crystal & space group & system & experiment & theory & result \\
\hline
RbLiCd3O4 & Cm & +1% uniaxial strain along [010] & - & HSE06 & unit-cell parameter a 11.97 Å; lattice parameter b 3.718 Å; lattice constant c 8.671 Å; ρ$_{calc}$ 5.824 g/cm3; mean distance to the closest neighbouring atom 2.181 Å; shortest Li nearest-neighbour distance 1.965 Å \\
AgBaNaS$_4$Sn & I$\bar{4}$ & at 2 GPa & - & r2SCAN & unit-cell parameter a 7.050 Å; lattice constant c 7.938 Å; ρ$_{calc}$ 4.336 g/cm3; mean distance to the closest neighbouring atom 2.561 Å; shortest Ba nearest-neighbour distance 3.283 Å; distance from barium to the furthest atom in its first coordination sphere 3.302 Å \\
AlPTe3Se & P1 & - & - & HSE06 & unit-cell parameter a 6.197 Å; lattice parameter b 6.344 Å; lattice constant c 6.583 Å; ρ$_{calc}$ 4.422 g/cm3; mean distance to the closest neighbouring atom 2.379 Å; average bond length from Al to its 4 closest atoms 2.581 Å \\
Se$_8$Sn$_3$Ti & P2/m & +3.6% uniaxial strain along [100] & - & r²SCAN+D3(BJ) & unit-cell parameter a 6.823 Å; lattice parameter b 3.738 Å; lattice constant c 12.03 Å; ρ$_{calc}$ 5.607 g/cm3; mean distance to the closest neighbouring atom 2.658 Å; shortest Se nearest-neighbour distance 2.586 Å \\
CsN$_2$V & Fd$\bar{3}$m & - & - & HSE06 & unit-cell parameter a 8.273 Å; ρ$_{calc}$ 4.971 g/cm3; mean distance to the closest neighbouring atom 2.201 Å \\
F$_2$HNa & Pnnm & - & F2HNa (R-3m): density 2.14 g/cm³ & r2SCAN & unit-cell parameter a 4.690 Å; lattice parameter b 5.494 Å; lattice constant c 3.378 Å; ρ$_{calc}$ 2.365 g/cm3; mean distance to the closest neighbouring atom 1.426 Å; mean F NN distance 1.136 Å \\
C$_2$Cr$_2$NNb & Amm2 & - & - & r2SCAN & unit-cell parameter a 2.694 Å; lattice parameter b 8.397 Å; lattice constant c 4.869 Å; ρ$_{calc}$ 7.084 g/cm3; mean distance to the closest neighbouring atom 2.082 Å; average bond length from Nb to its 6 closest atoms 2.187 Å \\
InAl2N3 & Imm2 & - & - & r2SCAN & unit-cell parameter a 3.211 Å; lattice parameter b 9.716 Å; lattice constant c 4.579 Å; ρ$_{calc}$ 4.901 g/cm3; mean distance to the closest neighbouring atom 1.927 Å; shortest In nearest-neighbour distance 2.137 Å \\
BaNbO$_8$P$_2$ & C2/m & +1.5% uniaxial strain along [100] & - & r2SCAN & unit-cell parameter a 8.544 Å; lattice parameter b 5.300 Å; lattice constant c 7.848 Å; ρ$_{calc}$ 3.939 g/cm3; mean distance to the closest neighbouring atom 1.673 Å; shortest P nearest-neighbour distance 1.509 Å \\
wurtzite ZnSe & P63mc & - & a = 3.98, c = 6.53 Å (wurtzite), density 5.26 g/cm³ (wurtzite, 300 K) & r2SCAN & unit-cell parameter a 3.999 Å; lattice constant c 6.571 Å; ρ$_{calc}$ 5.267 g/cm3; mean distance to the closest neighbouring atom 2.453 Å; shortest Se nearest-neighbour distance 2.453 Å; distance from selenium to the furthest atom in its first coordination sphere 2.458 Å \\
HgK$_2$Se$_4$Sn & I$\bar{4}$2m & -3% biaxial strain in the (001) plane & unstrained HgK2Se4Sn (tetragonal): density 5.237 g/cm³ (203 K, X-ray density); unstrained HgK2Se4Sn (I-42m): a = 8.068, c = 6.95 Å (diffraction) & HSE06 & unit-cell parameter a 7.946 Å; lattice constant c 7.111 Å; ρ$_{calc}$ 5.277 g/cm3; mean distance to the closest neighbouring atom 2.771 Å; shortest Hg nearest-neighbour distance 2.722 Å; distance from mercury to the furthest atom in its first coordination sphere 2.722 Å \\
RbLuO2 & P63/mmc & - & RbLuO2 (R-3m): density 7.6 g/cm³ & r2SCAN & unit-cell parameter a 3.399 Å; lattice constant c 12.96 Å; ρ$_{calc}$ 7.492 g/cm3; mean distance to the closest neighbouring atom 2.418 Å \\
double perovskite Ba$_2$MgMoO$_6$ & - & - & a = 8.084 Å & r2SCAN & unit-cell parameter a 8.098 Å; ρ$_{calc}$ 6.140 g/cm3; mean distance to the closest neighbouring atom 2.135 Å; average bond length from Ba to its 12 closest atoms 2.865 Å \\
As$_3$Ga$_3$InSb & Amm2 & at 2 GPa & - & r2SCAN & unit-cell parameter a 4.121 Å; lattice parameter b 8.260 Å; lattice constant c 11.69 Å; ρ$_{calc}$ 5.596 g/cm3; mean distance to the closest neighbouring atom 2.472 Å; shortest Ga nearest-neighbour distance 2.427 Å \\
MoSe$_2$Te$_2$V & P3m1 & - & - & r²SCAN+rVV10 & unit-cell parameter a 3.448 Å; lattice constant c 13.48 Å; ρ$_{calc}$ 6.698 g/cm3; mean distance to the closest neighbouring atom 2.581 Å \\
Cu$_2$O$_5$Sr$_3$ & Immm & - & - & r2SCAN & unit-cell parameter a 3.485 Å; lattice parameter b 3.918 Å; lattice constant c 20.42 Å; ρ$_{calc}$ 5.598 g/cm3; mean distance to the closest neighbouring atom 2.131 Å; average bond length from Cu to its 4 closest atoms 1.954 Å \\
PdPt$_6$Ti & P4/mmm & -1% biaxial strain in the (001) plane & - & r2SCAN & unit-cell parameter a 5.502 Å; lattice constant c 3.956 Å; ρ$_{calc}$ 18.37 g/cm3; mean distance to the closest neighbouring atom 2.729 Å; shortest Ti nearest-neighbour distance 2.751 Å; distance from titanium to the furthest atom in its first coordination sphere 2.753 Å \\
TeSe2 & C2 & -1.6% uniaxial strain along [010] & - & HSE06+D3 & unit-cell parameter a 8.069 Å; lattice parameter b 4.307 Å; lattice constant c 5.218 Å; ρ$_{calc}$ 5.232 g/cm3; mean distance to the closest neighbouring atom 2.444 Å; shortest Se nearest-neighbour distance 2.382 Å \\
Pb3Sn3Se2Te4 & C2/m & -3% biaxial strain in the (010) plane & - & r2SCAN & unit-cell parameter a 19.02 Å; lattice parameter b 4.558 Å; lattice constant c 8.740 Å; ρ$_{calc}$ 7.432 g/cm3; mean distance to the closest neighbouring atom 3.046 Å; shortest Se nearest-neighbour distance 2.978 Å \\
CoNb$_4$PdTi$_6$ & I4/mmm & - & - & PBEsol & unit-cell parameter a 4.421 Å; lattice constant c 19.43 Å; ρ$_{calc}$ 7.208 g/cm3; mean distance to the closest neighbouring atom 2.718 Å; shortest Pd nearest-neighbour distance 2.671 Å; distance from palladium to the furthest atom in its first coordination sphere 2.671 Å \\
CsCu2BiCl6 & R-3 & at 1.5 GPa & - & r2SCAN & unit-cell parameter a 6.762 Å; lattice constant c 23.42 Å; ρ$_{calc}$ 3.661 g/cm3; mean distance to the closest neighbouring atom 2.367 Å; shortest Cu nearest-neighbour distance 2.204 Å; distance from copper to the furthest atom in its first coordination sphere 2.204 Å \\
HfSSe$_3$Ti & P3m1 & at 0.5 GPa & - & r²SCAN+rVV10 & unit-cell parameter a 3.615 Å; lattice constant c 12.01 Å; ρ$_{calc}$ 6.052 g/cm3; mean distance to the closest neighbouring atom 2.566 Å; shortest Se nearest-neighbour distance 2.564 Å; distance from selenium to the furthest atom in its first coordination sphere 2.651 Å \\
TaTe4 & P4/mcc & +1.6% uniaxial strain along [001] & unstrained TaTe4 (P4/mcc): a = 6.51, c = 6.81 Å (powder X-ray diffraction) & r2SCAN & unit-cell parameter a 6.608 Å; lattice constant c 7.026 Å; ρ$_{calc}$ 7.484 g/cm3; mean distance to the closest neighbouring atom 2.898 Å; shortest Ta nearest-neighbour distance 2.898 Å; distance from tantalum to the furthest atom in its first coordination sphere 2.898 Å \\
Ir$_2$PdZn$_3$ & P4/mmm & - & - & r2SCAN & unit-cell parameter a 3.017 Å; lattice constant c 8.988 Å; ρ$_{calc}$ 13.94 g/cm3; mean distance to the closest neighbouring atom 2.597 Å; average bond length from Pd to its 14 closest atoms 2.793 Å \\
LiNbO3-type O$_3$SnZn & - & - & a = 5.262, c = 14.003 Å (powder) & r2SCAN & unit-cell parameter a 5.270 Å; lattice constant c 14.02 Å; ρ$_{calc}$ 6.857 g/cm3; mean distance to the closest neighbouring atom 2.002 Å; shortest Sn nearest-neighbour distance 2.043 Å; distance from tin to the furthest atom in its first coordination sphere 2.100 Å \\
Al$_4$Pb & I4/m & - & - & r2SCAN & unit-cell parameter a 6.790 Å; lattice constant c 4.249 Å; ρ$_{calc}$ 5.342 g/cm3; mean distance to the closest neighbouring atom 2.843 Å \\
antiperovskite Sr3SnO & Pm-3m & - & a = 5.12 Å (perovskite type, X-ray diffraction), density 4.78 g/cm³ (perovskite type) & r2SCAN & unit-cell parameter a 5.147 Å; ρ$_{calc}$ 4.843 g/cm3; mean distance to the closest neighbouring atom 2.786 Å; shortest Sn nearest-neighbour distance 3.639 Å; distance from tin to the furthest atom in its first coordination sphere 3.639 Å \\
GaAl3N4 & P3m1 & at 10 GPa & - & r2SCAN & unit-cell parameter a 3.081 Å; lattice constant c 9.916 Å; ρ$_{calc}$ 4.210 g/cm3; mean distance to the closest neighbouring atom 1.871 Å; shortest Ga nearest-neighbour distance 1.898 Å; distance from gallium to the furthest atom in its first coordination sphere 1.940 Å \\
Si3C & P3m1 & at 10 GPa & - & r2SCAN & unit-cell parameter a 3.298 Å; lattice constant c 5.798 Å; ρ$_{calc}$ 2.927 g/cm3; mean distance to the closest neighbouring atom 1.984 Å; shortest Si nearest-neighbour distance 1.882 Å; distance from silicon to the furthest atom in its first coordination sphere 2.294 Å \\
ordered AlP$_{0.8}$As$_{0.2}$ & I$\bar{4}$m2 & - & - & r2SCAN & unit-cell parameter a 3.900 Å; lattice constant c 27.54 Å; ρ$_{calc}$ 2.647 g/cm3; mean distance to the closest neighbouring atom 2.381 Å; shortest Al nearest-neighbour distance 2.375 Å; distance from aluminum to the furthest atom in its first coordination sphere 2.432 Å \\
MgHgSn2As3P & P1 & +2.25% biaxial strain in the (001) plane & - & r2SCAN & unit-cell parameter a 6.180 Å; lattice parameter b 6.224 Å; lattice constant c 7.238 Å; ρ$_{calc}$ 5.367 g/cm3; mean distance to the closest neighbouring atom 2.584 Å; shortest Mg nearest-neighbour distance 2.567 Å \\
Bi4Se3O4 & Amm2 & - & - & r2SCAN & unit-cell parameter a 8.379 Å; lattice parameter b 3.922 Å; lattice constant c 13.28 Å; ρ$_{calc}$ 8.648 g/cm3; mean distance to the closest neighbouring atom 2.410 Å \\